Task: estimate the EAM (force field) result for face-centered cubic molybdenum.
Answer: mean atomic volume 17.5 Å³ per atom
Experiment gives Mo (Im-3m) a volume of 15.58 Å³/atom (diffraction).

Task: estimate the WC result for AuPt$_3$ (No. 221).
Answer: mean atomic volume 15.7 Å³ per atom

Task: estimate the rev-vdW-DF2 result for orthorhombic perovskite SZO (No. 62) (under uniaxial strain of -0.75% in the [010] direction).
Answer: mean atomic volume 14.1 Å³ per atom
Experimentally, unstrained SrZrO3 (Pnma) has a volume of 13.79 Å³/atom (diffraction).

Q: What does DFT-PBEsol give for Ta2W2MoN5 (C2) (at 4 GPa)?
A: The mean atomic volume is 10.2 Å³ per atom.

Q: What does PET-OMat-S (machine-learned potential) give for WMoN2 (P-3m1) (+0.5% uniaxial strain along [0001])?
A: The mean atomic volume is 10.2 Å³ per atom.

Task: estimate the DFT-PBEsol result for ordered Pd$_2$Ge$_{0.75}$Si$_{0.25}$ (No. 187).
Answer: mean atomic volume 14.5 Å³ per atom

Q: What does MACE-MPA-0 (machine-learned potential) give for ordered Ba$_{0.75}$Sr$_{0.25}$Te (No. 221) (under uniaxial strain of +2% in the [110] direction)?
A: The mean atomic volume is 43.3 Å³ per atom.

Task: estimate the AM05 result for ordered HgBeS$_{1.5}$Se$_{0.5}$ (No. 156).
Answer: mean atomic volume 20.3 Å³ per atom

Q: What does PET-MAD-S 1.6 (machine-learned potential) give for SnCuAg$_2$ (No. 25) (at 5 GPa)?
A: The mean atomic volume is 16.5 Å³ per atom.

Task: estimate the PBE+D3(BJ) result for ordered WS$_{0.5}$Se$_{1.5}$ (No. 156).
Answer: mean atomic volume 19.2 Å³ per atom

Task: estimate the revPBE+D3(BJ) result for LiBSe$_2$ (No. 156) (+3% biaxial strain parallel to (0001)).
Answer: mean atomic volume 18.1 Å³ per atom

Task: estimate the PBE+U result for ordered Hf$_{0.75}$Ti$_{0.25}$O$_2$ (No. 221).
Answer: mean atomic volume 10.6 Å³ per atom